{"compound": "ScBiSe2Te", "space_group": "R3m", "method": "PBE+D3(BJ)", "remark": "without LO-TO splitting", "highest-frequency Γ mode without LO–TO splitting [cm⁻¹]": 248}
{"compound": "VPtSSe₃", "space_group": "P3m1", "method": "PBE+D3(BJ)", "unit-cell edge length a [Å]": 3.583, "c lattice constant [Å]": 10.47, "mass density [g cm⁻³]": 7.349, "mean nearest-neighbor separation [Å]": 2.472}
{"compound": "Sr₄Bi₃", "space_group": "I-43d", "method": "DFT (LDA)", "remark": "doubtful", "density of states within about 0.4 eV of the Fermi energy [states/eV per atom]": 0.544}
{"compound": "K2SeBr6", "space_group": "Fm-3m", "system": "+2.25% biaxial strain in the (001) plane, other dimensions held", "method": "DFT-PBEsol", "mean nearest-neighbor separation [Å]": 2.823, "min. K–1NN distance [Å]": 3.702, "longest K bond length in the first coordination shell [Å]": 3.742}
{"compound": "TiZrC₂", "space_group": "P4/mmm", "method": "SevenNet-0 (machine-learned potential)", "volume [Å³/atom]": 12}
{"compound": "MgGeN₂", "space_group": "P3m1", "method": "PET-MAD-S 1.6 (machine-learned potential)", "stiffness matrix element C44 [GPa]": 66.61, "Poisson's ratio (Voigt–Reuss–Hill average)": 0.245, "vL (polycrystal) [km/s]": 7.569, "polycrystalline shear wave velocity [km/s]": 4.396, "Debye temperature from elastic constants [K]": 635.1}
{"compound": "chlorargyrite (AgCl)", "system": "+3% uniaxial strain along [001]", "expt.": "unstrained AgCl (Fm-3m): density 5.578 g/cm³", "method": "DFT-r2SCAN", "mass density [g cm⁻³]": 5.528, "mean nearest-neighbor separation [Å]": 2.746, "min. Cl–1NN distance [Å]": 2.746, "longest Cl bond length in the first coordination shell [Å]": 2.856, "average strain perpendicular to the loading direction [%]": -0.973}
{"compound": "Mg₃BiPAs₂", "space_group": "P-6m2", "system": "at 2 GPa", "method": "DFT-r2SCAN", "calculated electronic band gap [eV]": 0.0}
{"compound": "TaNbP₂", "space_group": "C2", "method": "DFT-PBEsol", "volume [Å³/atom]": 16}
{"compound": "Zn2SiO4", "space_group": "I4/mmm", "expt.": "Zn2SiO4 (willemite, R-3): band gap 5.4 eV", "method": "GW (G0W0@PBE)", "calculated electronic band gap [eV]": 2.8}
{"compound": "MgSc₇", "space_group": "P-6m2", "system": "-1.2% biaxial strain in the (0001) plane", "method": "DFT (LDA)", "density of states within about 0.2 eV of the Fermi energy [states/eV per atom]": 1.900, "E(ε) − E(0) [meV per atom]": 2.560, "mean in-plane stress (negative in compression) [GPa]": -1.467}
{"compound": "Co₅Ru₃Si₂Ge₂", "space_group": "Pmm2", "method": "DFT-PBE", "heat of formation [eV atom⁻¹]": -0.1}
{"compound": "Al4As3", "space_group": "R-3m", "method": "DFT-PBEsol", "volume [Å³/atom]": 19}
{"compound": "InGa₅N₆", "space_group": "P3m1", "method": "PET-MAD-S 1.6 (machine-learned potential)", "volume [Å³/atom]": 12}
{"compound": "Co₄GeSi₃", "space_group": "R3", "method": "SCAN", "volume [Å³/atom]": 11}
{"compound": "Hf₄Zr₃C₃N₄", "space_group": "I4mm", "system": "-1% uniaxial strain along [100]", "method": "PET-MAD-S 1.6 (machine-learned potential)", "volume [Å³/atom]": 12}
{"compound": "Zn₆SSe₅", "space_group": "P3m1", "method": "Stillinger-Weber (force field)", "stiffness matrix element C44 [GPa]": 28.60, "Poisson's ratio (Voigt–Reuss–Hill average)": 0.314, "vL (polycrystal) [km/s]": 4.610, "polycrystalline shear wave velocity [km/s]": 2.402, "Debye temperature from elastic constants [K]": 284.2}
{"compound": "MoCrO₃S₃", "space_group": "Pm", "method": "PBE+D3(BJ)", "unit-cell edge length a [Å]": 5.434, "unit-cell edge length b [Å]": 6.010, "c lattice constant [Å]": 5.557, "mass density [g cm⁻³]": 2.944, "mean nearest-neighbor separation [Å]": 1.856, "conventional-cell β [°]": 114.8}
{"compound": "PbTiO₂Se", "space_group": "Pmm2", "method": "DFT-PBEsol", "heat of formation [eV atom⁻¹]": -1.7}
{"compound": "Ti₂WAl₉", "space_group": "P4/mmm", "system": "-0.8% uniaxial strain along [001]", "method": "DFT-PBEsol", "density of states within about 0.4 eV of the Fermi energy [states/eV per atom]": 0.604}
{"compound": "Pb₄SSeTe₂", "space_group": "Pm", "system": "at 0.5 GPa", "method": "DFT-HSE06", "calculated electronic band gap [eV]": 0.9}
{"compound": "MnNiCl₄", "space_group": "Cmmm", "system": "+2.25% shear strain between [001] and [010]", "method": "DFT-HSE06", "magnetic moment per atom [μB/atom]": 0.5}
{"compound": "Sr₂HfPbO₆", "space_group": "Fm-3m", "method": "r2SCAN+rVV10", "bulk modulus K [GPa]": 157}
{"compound": "InGaS3", "space_group": "Cm", "method": "DFT (LDA)", "volume [Å³/atom]": 20}
{"compound": "In2SbAs", "space_group": "P-4m2", "method": "PET-OMat-S (machine-learned potential)", "volume [Å³/atom]": 33}
{"compound": "Pt₂ZnSe₃", "space_group": "P-3m1", "method": "DFT-PBE", "remark": "doubtful: it includes the strain energy of another functional's geometry", "heat of formation [eV atom⁻¹]": -0.2}
{"compound": "Pd2GeSi", "space_group": "P21", "system": "-1.5% biaxial strain in the (100) plane", "method": "DFT-PBEsol", "unit-cell edge length a [Å]": 5.060, "unit-cell edge length b [Å]": 4.635, "c lattice constant [Å]": 5.071, "mass density [g cm⁻³]": 8.819, "mean nearest-neighbor separation [Å]": 2.463, "min. Pd–1NN distance [Å]": 2.405}
{"compound": "MoTeSe", "space_group": "R3m", "system": "+2% biaxial strain in the (0001) plane", "method": "optB88-vdW", "volume [Å³/atom]": 25}
{"compound": "monoclinic K₂TeCl₆", "method": "DFT (LDA)", "reciprocal of the direction-averaged inverse hole effective mass [m₀]": 1.905}
{"compound": "AgCuPdSn", "space_group": "F-43m", "method": "DFT (LDA)", "remark": "doubtful: it includes the strain energy of another functional's geometry", "heat of formation [eV atom⁻¹]": -0.1}
{"compound": "cubic CsPbF3", "space_group": "Pm-3m", "expt.": "a = 4.775 Å (diffraction), density 6 g/cm³", "method": "DFT-PBEsol", "unit-cell edge length a [Å]": 4.804, "mass density [g cm⁻³]": 5.947, "mean nearest-neighbor separation [Å]": 2.601, "min. Pb–1NN distance [Å]": 2.402, "longest Pb bond length in the first coordination shell [Å]": 2.402}
{"compound": "BeTe₃", "space_group": "P-42₁m", "method": "DFT-PBEsol", "mass density [g cm⁻³]": 5.602, "mean nearest-neighbor separation [Å]": 2.660, "unit-cell edge length a [Å]": 7.164, "c lattice constant [Å]": 4.526, "average distance from the Be site to its 14 nearest neighbors [Å]": 3.834}